Computed values

Crystal  Symmetry  System  expt.  Theory  Remark  Result
Ce3InC  R-3m  Hg substituting for In, 1 in 7  -  TM  -  net spin magnetic moment per cell 13.94 Bohr magnetons; maximum site-projected spin moment 0.601 Bohr magnetons
Pb$_{5}$SnTe$_{6}$ (010) surface  No. 12  film 20.4 angstroms in thickness  -  hybrid DFT (HSE06)  -  valence band maximum below the vacuum level 4.7 eV
RhPt3  Fmmm  -  RhPt3 (alloy, Fm-3m): Young's modulus = 201.3 GPa (compiled from Darling)  DFT-PBEsol  -  density of states within about 0.4 eV of the Fermi energy 1.565 states/eV per atom; G$_{VRH}$ 97.42 GPa; E$_{Hill}$ 262.9 GPa; Poisson's ratio (Voigt–Reuss–Hill average) 0.349; polycrystalline longitudinal sound velocity 4.644 km/s; polycrystalline transverse sound velocity 2.235 km/s
CaPt2GaSi  P4/nmm  (100) surface, 6.2 Å film  -  hybrid DFT (HSE06)  doubtful  electron work function 4.0 eV
HfZr$_{2}$NbN$_{4}$ (110) surface  No. 123  film 11.2 angstroms in thickness  -  HSE03  doubtful: it includes the strain energy of another functional's geometry  γ$_{surf}$ 1.5 J/m2
Sc$_{4}$Ru$_{2}$GaSn  No. 166  neutral tin vacancy, 32 atoms per supercell, pure elements as reference  -  r²SCAN+SOC  doubtful: it includes the strain energy of another functional's geometry  formation enthalpy 1.4 eV
Be$_{2}$Zn$_{2}$Te$_{3}$S  No. 8  -  -  DFT (LDA)  doubtful: it includes the strain energy of another functional's geometry  E$_{mix}$ (ref. BeZnTe$_{2}$ and BeZnS$_{2}$, both R3m) 78.01 meV atom⁻¹
YAg2GaAl  P4/nmm  (100) surface, 6.2 Å film  -  DFT-PBEsol  -  γ$_{surf}$ 1.3 J/m2